Computed values

With GGA-PBE, we obtain for a (11-20) slab of rhombohedral AlGaO3 (space group R-3) (7.4 Å film) an electron affinity of 4.8 eV. With r2SCAN+rVV10, we obtain for monoclinic TiSe2O6 (space group P21/c) (remark: doubtful: it includes the strain energy of another functional's geometry) an energy of formation of -1.7 eV/atom. With PBE+D3(BJ), we obtain for a nanosheet of ordered GaTe0.5Se0.5 (remark: doubtful: it includes the strain energy of another functional's geometry) an energy of formation of -0.4 eV/atom. In experiments on ZnSe (P63mc), the band gap is 2.79 eV (wurtzite, 300 K, direct, light polarized normal to c, photoconductivity). Calculations on wurtzite ZnSe with GGA-PBEsol yield a calculated band gap of 1.1 eV. With LDA, we obtain for WMo (space group P2/m) (remark: doubtful: it includes the strain energy of another functional's geometry) an energy of formation of 0.0 eV/atom. With r2SCAN+D3(BJ), we obtain for an Y atom occupying a Sc lattice site (YSc) (site 4 of 4) in monoclinic ordered Sc0.875In0.125N (space group C2/m) (1 in 21) a substitution energy of 0.9 eV. Calculations on orthorhombic ordered Na0.5K0.5Cl (space group Cmcm) with r²SCAN yield a calculated band gap of 4.0 eV. Calculations on a (1 0 0) slab of tetragonal GaInTe5 (space group I-4) (7.9 Å film) with RPBE yield an electron affinity of 4.0 eV. With r²SCAN, we obtain for D019 SnMg3 a volume of 22 Å³/atom. With GGA-PBEsol, we obtain for the (001) surface of Ta2NbGe6 (space group C222) (20.2 Å film) a mean distance to the nearest neighbour of 2.623 Å, a distance between the film's outermost nuclei of 18.40 Å and a shortest distance between two atoms of 2.553 Å. As measured, the (110) surface of GaP (F-43m) has an ionisation energy of 6.01 eV ((110) face). Calculations on a (1 1 0) slab of zinc-blende GaP (7.7 Å film) with HSE06@PBE yield an ionization energy of 5.8 eV. Calculations on In3Al6CN8 (space group P1) (close pair) with HSE yield a calculated widest gap near the Fermi level of 2.041 eV and a calculated gap between filled and empty levels of 2.041 eV. When TiO2 (rutile, P42/mnm) is measured, the mean surface energy is 2.2 J/m² (anhydrous surface). Calculations on a (0 0 1) slab of orthorhombic TiO2 (space group Pnma) (9.1 Å film) with PET-MAD-S 1.6 (machine-learned potential) yield a surface energy of 0.8 J/m2. Measurements on HfC (phase not stated) find a mean surface energy of 1.825 J/m² (1773 K, multiphase equilibrium). With r²SCAN, we obtain for a (1 1 0) slab of rock-salt HfC (space group Fm-3m) (9.9 Å film) a surface energy of 3.8 J/m2. Calculations on trigonal NiPtFe (space group P3m1) with PET-OMat-S (machine-learned potential) yield an elastic constant C44 of 68.73 GPa, a Poisson's ratio (Hill average) of 0.310, a longitudinal speed of sound in a polycrystal of 4.840 km/s, a transverse speed of sound in a polycrystal of 2.537 km/s and an elastic Debye temperature of 359.0 K. With GGA-PBEsol, we obtain for Ti substituting for Sc in Sc2AlN3 (space group Immm) (1 in 10) a substitution energy of 0.2 eV. With GGA-PBEsol, we obtain for hexagonal ordered Zr0.5Ti0.5N (space group P-6m2) a volume of 11 Å³/atom. With GGA-PBEsol, we obtain for a (0 1 0) slab of orthorhombic NbTiSi4 (space group Amm2) (7.0 Å film) a work function of 4.6 eV. Calculations on a Ga atom occupying a Sn lattice site (GaSn) (next to 6 S) in trigonal Sn3S4Se2 (space group P-3m1) (1 in 12) with PET-OMAD-S+D3(BJ) (machine-learned potential) yield a substitution energy of 0.5 eV. When bulk SiC (β (cubic, 3C), F-43m) is measured, the band gap is 2.3 eV. With HSE06@PBE, we obtain for a (1 1 0) slab of beta-SiC (9.3 Å film, hydrogen-capped) a calculated band gap of 3.0 eV. With GGA-PBE, we obtain for a neutral Cd vacancy (VCd) (next to 2 S and 4 Se) in tetragonal ordered CdS0.5Se0.5 (space group P4/mmm) (32-atom cell) (remark: doubtful) a density of states within about 0.4 eV of the Fermi level of 0.317 states/eV per atom. With r²SCAN, we obtain for the (010) surface of W2MoCrN4 (space group Cm) (5.7 Å film) (remark: doubtful: it includes the strain energy of another functional's geometry) a surface energy of 2.2 J/m2. With r²SCAN, we obtain for neutral Al on the Li site (AlLi) in tetragonal Al2RhLi (space group I4/mmm) (under +2% of biaxial strain in the (001) plane, 32-atom cell, from the pure elements) (remark: doubtful: it includes the strain energy of another functional's geometry) a defect formation energy of 0.7 eV. With r2SCAN+D3(BJ), we obtain for an As atom occupying a Ge lattice site (AsGe) (next to 4 Ge) in trigonal Ge3C (space group P-3m1) (1 in 24) a density of states within about 0.4 eV of the Fermi level of 0.165 states/eV per atom.